Computed values

| formula | system | functional | remark | highest optical phonon frequency at Γ [cm^-1] | lab value |
|---|---|---|---|---|---|
| cadmium(II) telluride | +3% biaxial strain in (111), no Poisson relaxation | DFT-PBE | without LO-TO splitting | 121 | unstrained CdTe (F-43m): highest zone-centre phonon = 141 cm⁻¹ (Raman scattering) |